According to optB88-vdW, rhombohedral B₆BrK₃O₁₀ (R3m) has a volume of 13 Å³/atom. In experiments on it, the volume is 13.08 Å³/atom (293 K, diffraction).
According to OFR2, orthorhombic Cu₂S₄SnTl₂ (Ibam) has a volume of 22 Å³/atom. Experiment gives it a volume of 22.58 Å³/atom (175 K, diffraction).
At the PET-OMat (a learned potential that was trained on PBE), at its own relaxed structure and not DFT's level, orthorhombic LaPt (Cmcm) shows a volume of 26 Å³/atom.
According to LAK, ilmenite FeTiO3 (R-3) has a volume of 11 Å³/atom. When it is measured, the volume is 10.53 Å³/atom (diffraction).
At the BEEF-vdW level, tetragonal B₃Cr₅ (I4/mcm) shows a volume of 9 Å³/atom. Experimentally, it has a volume of 9.18 Å³/atom (diffraction).
At the PBE0 level, monoclinic indium niobate (P2/c) shows a volume of 12 Å³/atom. When InNbO4 (P2/c) is measured, the volume is 11.96 Å³/atom (diffraction).
According to HSEsol, monoclinic CdCuO₆Se₂ (P2₁/c) has a volume of 14 Å³/atom. Measurements on it find a volume of 14.13 Å³/atom (293 K, diffraction).
At the RPBE level, orthorhombic ISSc (Pmmn) shows a volume of 38 Å³/atom.
At the revTPSS level, CuFeS2 (I-42d) shows a volume of 18 Å³/atom. In experiments on it, the volume is 18.22 Å³/atom (diffraction).
At the DFT-r2SCAN level, eta-Ni₂OTi₄ shows a volume of 13 Å³/atom. Experiment gives it a volume of 12.98 Å³/atom (diffraction).
According to DFT-r2SCAN, orthorhombic rhenium heptoxide (P2₁2₁2₁) has a volume of 15 Å³/atom. In the lab, it shows a volume of 14.38 Å³/atom (diffraction).
According to r²SCAN-L, tetragonal cerium tetraboride (P4/mbm) has a volume of 11 Å³/atom. As measured, CeB4 (P4/mbm) has a volume of 10.62 Å³/atom (diffraction).
At the r²SCAN+D3 level, triclinic Au₂K₂S₄Sn (P-1) shows a volume of 26 Å³/atom. As measured, Au2K2S4Sn (P-1) has a volume of 26.85 Å³/atom (diffraction).
At the BLYP level, cotunnite (lead(II) chloride) (Pnma) shows a volume of 54 Å³/atom. Experiment gives it a volume of 25.91 Å³/atom (diffraction).
At the DFT-HSE06 level, EuZn2P2 (P-3m1) shows a volume of 20 Å³/atom.
According to HSEsol, AlB2-type CrB2 (P6/mmm) has a volume of 8 Å³/atom. Experimentally, it has a volume of 7.82 Å³/atom (diffraction).